First-principles data

At the DFT-PBE level, Lu2Ni3B6 in Cmmm shows a volume of 10.2 Å³ per atom. In experiments on it, the volume is 10.29 Å³/atom (diffraction). At the DFT-HSE06 level, Bi2TaO5F in Cm shows a calculated least direct gap of 4.36 eV, a density of 9.23 g/cm³ and an energy above competing phases of 18 meV/atom. According to r²SCAN+rVV10, KMn2PTe in I4mm has a largest atomic moment of 3.89 μB, a magnetisation of 0.00 T and a lead of parallel spins over the best other order of -437 meV per magnetic atom. At the DFT-r2SCAN level, cervantite (antimony dioxide) shows a formation energy of -1.50 eV per atom. Experiment gives it a formation enthalpy of -907.5 kJ/mol for Sb2O4 (cervantite, 298.15 K).